Compound & Space group & Functional & Result & measured \\
\hline
RbYS4 & P4/nbm & HSE06 & theoretical least direct gap 2.41 eV; theoretical band gap with spin-orbit coupling 2.01 eV & - \\
chalcopyrite LiGaTe2 & - & HSE06 & theoretical least direct gap 2.57 eV; theoretical band gap with spin-orbit coupling 2.22 eV & band gap = 2.31 eV (chalcopyrite), band gap = 2.41 eV \\
Mg2GaSbN4 & Pc & r2SCAN & theoretical least direct gap 2.12 eV & - \\
Cu2ZnSnTe2Se2 & P1, no. 1 & HSE06 & theoretical least direct gap 0.73 eV; theoretical band gap with spin-orbit coupling 0.59 eV & - \\
HgNO2 & P21/c, no. 14 & HSE06 & theoretical least direct gap 3.31 eV; theoretical band gap with spin-orbit coupling 3.21 eV & - \\
HfV3O9 & P21/c & r2SCANh & theoretical least direct gap 2.59 eV; density 4.12 g/cm³; energy above competing phases 47 meV/atom & - \\
ε-In2S3 & - & HSE06 & theoretical least direct gap 1.62 eV & In2S3 (β, I41/amd): smallest direct gap = 2.03 eV (300 K, optical) \\
Ba9Ge4O & I4/m, no. 87 & HSE06 & theoretical least direct gap 0.54 eV & - \\